| compound | symmetry | system | functional | remark | result | measured |
|---|---|---|---|---|---|---|
| K4SSe | C2/m, #12 | - | r2SCAN+rVV10 | doubtful | hole effective mass m_h* harmonically averaged over directions 1.053 mₑ | - |
| RuW2Ta3 | P3m1, #156 | - | r²SCAN | - | volume per atom 16.4 Å3/atom | - |
| Au3Ag2Ca | R3m, #160 | - | TPSS | doubtful: it includes the strain energy of another functional's geometry | excess enthalpy over a mechanical mixture of F-43m CaAu5 and F-43m CaAg5 -47.02 meV/atom | - |
| wurtzite BeS | P63mc | - | rVV10 | - | maximum zone-centre phonon frequency ω_max of the modelled cell 591.2 cm-1 | - |
| InAlPAs | Pmm2 | +1% biaxial strain in the (001) plane | rVV10 | - | volume per atom 25.4 Å3/atom | - |
| NiZrHfSi3 | Amm2, #38 | constrained to the HfTiNiSi3 lattice | LDA | - | N(E) within ~0.2 eV of E_F 0.552 states/eV per atom | - |
| ReHfB2 | Amm2, #38 | - | GGA-PBEsol | - | VRH Poisson's ratio 0.252; speed of sound (longitudinal, polycrystalline) 5.860 km s⁻¹; polycrystalline shear wave velocity 3.373 km s⁻¹; θ_D from elastic constants 502.3 K | - |
| TiAg | Pmma | - | r²SCAN | - | volume per atom 17.2 Å3/atom | TiAg (P4/mmm): volume = 17.17 Å³/atom (diffraction) |
| In4GaAs4P | Imm2 | - | MACE-MPA-0 (machine-learned potential) | - | volume per atom 27.8 Å3/atom | - |
| Cd4MgO5 | I-4, #82 | - | LDA | - | enthalpy of formation -1.41 eV per atom | - |
| ScYN2 | Pmmn, #59 | under biaxial strain of +1.5% in the (001) plane | r²SCAN | without LO-TO splitting | highest optical phonon frequency at Γ 581 cm-1 | - |
| Cd2Ba | P6/mmm, #191 | - | HSE | doubtful: it relaxed to a cell whose proportions differ from the given one's by over 8% | compression modulus 23 GPa | - |
| SnCdMgSeS2 | Cm, #8 | - | mBEEF | - | hole effective mass m_h* harmonically averaged over directions 0.543 mₑ | - |
| CaAg2SnSe4 | I-4 | - | HSE | doubtful | hole effective mass m_h* harmonically averaged over directions 0.540 mₑ | - |
| BaSi | Imma, #74 | constrained to the BaAl lattice | SCAN | - | N(E) within ~0.2 eV of E_F 0.306 states/eV per atom; average electron speed at the Fermi level 4.822 10⁵ m/s | - |
| Mn3Ge | I4/mmm | +0.5% biaxial strain in the (100) plane | GGA-PBEsol | not the ground state | volume per atom 11.6 Å3/atom | - |
| Zn4Rh2La | I4/mmm, #139 | - | r²SCAN | - | phonon-limited basal-plane resistivity at 300 K 25.46 μΩ·cm; phonon-limited resistivity along the c axis at 300 K 50.65 μΩ·cm; λ_ep 0.479; conduction-electron mean free path at 300 K 5.357 nm | - |
| TlGaCl5F | P1 | - | GGA-PBEsol | - | compression modulus 28 GPa | - |
| Ga2In3P5 | Imm2, #44 | - | r2SCANh | - | computed E_g (direct) 1.835 eV | - |
| Al3P2As | P3m1, #156 | - | LDA | - | hole effective mass m_h* harmonically averaged over directions 0.303 mₑ | - |
| Sn2HfS6 | R-3, #148 | - | LDA | doubtful: it includes the strain energy of another functional's geometry | enthalpy of formation -0.83 eV per atom | - |
| Al4Rh3Cu | Pmmm, #47 | - | HSE | - | N(E) within ~0.2 eV of E_F 0.318 states/eV per atom; VRH shear modulus G 67.15 GPa; Young's modulus (Voigt–Reuss–Hill average) 180.1 GPa; VRH Poisson's ratio 0.341; speed of sound (longitudinal, polycrystalline) 6.056 km s⁻¹; polycrystalline shear wave velocity 2.977 km s⁻¹ | - |
| Sb2Ga3BP6 | Pmm2, #25 | - | r²SCAN | - | mass per unit volume 4.312 g cm⁻³; avg. NN distance r_NN 2.349 angstrom; unit cell dimension a 3.698 angstrom; length of lattice vector b 3.709 angstrom; lattice parameter c 18.23 angstrom; mean distance between the antimony site and the 4 closest atoms 2.663 angstrom | - |
| rhombohedral CuLaO3 | - | - | GGA-PBEsol | - | phonon-limited basal-plane resistivity at 300 K 26.55 μΩ·cm; phonon-limited resistivity along the c axis at 300 K 24.74 μΩ·cm; λ_ep 0.407; conduction-electron mean free path at 300 K 7.246 nm | - |